Calculated properties

Cs [Im-3m], on the r2SCAN structure / RPA / bulk modulus 2 GPa [expt.: bulk modulus 2 GPa (measurement temperature between 1 and 300 K)]
inverse spinel NiFe2O4 [Imma] / r2SCAN / bulk modulus 199 GPa [expt.: NiFe2O4 (Fd-3m): bulk modulus 198.2 GPa]
hcp Re [P63/mmc] / r²SCAN+D4 / bulk modulus 398 GPa [expt.: bulk modulus 372 GPa (hcp)]
diopside (CaMgSi2O6) / LDA, Reuss's bound, as under hydrostatic pressure / bulk modulus 117 GPa [expt.: bulk modulus 113 GPa (clinopyroxene, 298 K, adiabatic)]
hexagonal La2O3 [P-3m1] / revTPSS, Reuss's bound, as under hydrostatic pressure / bulk modulus 111 GPa [expt.: bulk modulus 113 GPa (powder, high-pressure equation of state)]
pyrochlore Y2Ti2O7 / HSEsol / bulk modulus 218 GPa [expt.: bulk modulus 170.7 GPa (single crystal, resonant ultrasound spectroscopy)]
rhodochrosite (MnCO3) [R-3c] / vdW-DF-cx / bulk modulus 105 GPa [expt.: bulk modulus 107 GPa]
thenardite-type Cd2SiO4 / r2SCAN / bulk modulus 129 GPa [expt.: bulk modulus 119.5 GPa (by diffraction, on a single crystal)]
TbB4 [P4/mbm] / r²SCANh / bulk modulus 188 GPa [expt.: bulk modulus 176.1 GPa (powder, 295 K, diamond-cell XRD to 10 GPa)]
ilmenite FeTiO3 [R-3] / BLYP, under hydrostatic pressure / bulk modulus 165 GPa [expt.: bulk modulus 177 GPa (ilmenite, single crystal, isothermal, K' assumed 4, diamond anvil cell XRD)]
CsCl-type LaAg [Pm-3m], single point on the r2SCAN geometry / RPA / bulk modulus 59 GPa [expt.: bulk modulus 48.9 GPa (270 K, from measured elastic constants)]
BaMgF4 [Cmc21] / r²SCAN0 / bulk modulus 63 GPa [expt.: bulk modulus 60.65 GPa (orthorhombic, 293 K, adiabatic, Hill average of single-crystal constants, ultrasonic pulse)]
bromellite (BeO) / BEEF-vdW / bulk modulus 209 GPa [expt.: bulk modulus 220.1 GPa (wurtzite)]
CaCu5-type LaNi5 [P6/mmm] / HSEsol / bulk modulus 142 GPa [expt.: bulk modulus 137.4 GPa (ultrasound)]
zincblende InP / PET-MAD, Reuss's bound at 300 K, on a structure that the potential relaxed and DFT didn't / bulk modulus 64 GPa [expt.: bulk modulus 71 GPa (from measured elastic constants)]
rocksalt YbTe / LAK / bulk modulus 40 GPa [expt.: bulk modulus 46 GPa]
2H-MoSe2 / r²SCAN+D3 / bulk modulus 52 GPa [expt.: bulk modulus 45.7 GPa (2H, high-pressure X-ray diffraction)]
face-centered cubic Pt / optB86b-vdW / bulk modulus 267 GPa [expt.: bulk modulus 278.3 GPa (298 K, isothermal)]
ilmenite-type MgSiO3 / optB88-vdW / bulk modulus 197 GPa [expt.: bulk modulus 212 GPa (ilmenite, adiabatic)]
rutile-type CoF2 / r2SCAN / bulk modulus 119 GPa [expt.: bulk modulus 110.41 GPa (rutile, 298 K, adiabatic, Hill average from single-crystal elastic constants, ultrasonic pulse)]
ScF3 [Pm-3m] / vdW-DF2 / bulk modulus 88 GPa [expt.: bulk modulus 60 GPa (powder, high-pressure diffraction in silicone oil)]
PbF2 [Fm-3m] / AM05 / bulk modulus 71 GPa [expt.: bulk modulus 63 GPa (cubic, 296 K, adiabatic)]
Mo [Im-3m] / B3LYP / bulk modulus 265 GPa [expt.: bulk modulus 272.5 GPa (300 K)]
CsCl-type TmZn / revPBE / bulk modulus 62 GPa [expt.: bulk modulus 70.7 GPa (300 K)]
Ta [Im-3m] / optB86b-vdW / bulk modulus 205 GPa [expt.: bulk modulus 197 GPa (polycrystal, 293 K)]
TmPO4 [I41/amd] / vdW-DF2 / bulk modulus 142 GPa [expt.: bulk modulus 144 GPa (zircon, 300 K, high-pressure XRD)]
body-centered orthorhombic BeH2 / SCAN, Reuss's bound, as under hydrostatic pressure / bulk modulus 26 GPa
Nb4AlC3 [P63/mmc] / AM05 / bulk modulus 231 GPa
A15 Mo3Si [Pm-3n] / AM05 / bulk modulus 272 GPa
Al [Fm-3m] / vdW-DF-cx / bulk modulus 81 GPa [expt.: bulk modulus 76 GPa (fcc, 298 K, from elastic constants)]
Ta4AlC3 [P63/mmc] / vdW-DF3-opt2 / bulk modulus 246 GPa [expt.: bulk modulus 260 GPa]
xenotime-type LuPO4 / B3LYP / bulk modulus 148 GPa [expt.: bulk modulus 169.3 GPa (Hill average of elastic constants measured by Brillouin scattering)]